Computed values

[r2SCAN meta-GGA] Ag2ScAl (space group Fm-3m): lattice parameter along the a axis = 6.560 angstrom; vs experiment: a = 6.564 Å
[r2SCAN meta-GGA] NiAl (space group Pm-3m), under [100] uniaxial compressive stress: Young's modulus E in the linear elastic regime = 117 GPa